Calculated properties

When LiAlSe2 in P-3m1 is calculated with B1WC, the theoretical band gap is 2.7 eV. Experimentally, LiAlSe2 (Pna21) has a band gap of 3.6 eV (powder, optical band gap).

When Cs2AgAlCl6 in Fm-3m is calculated with HLE17, the theoretical band gap is 3.7 eV.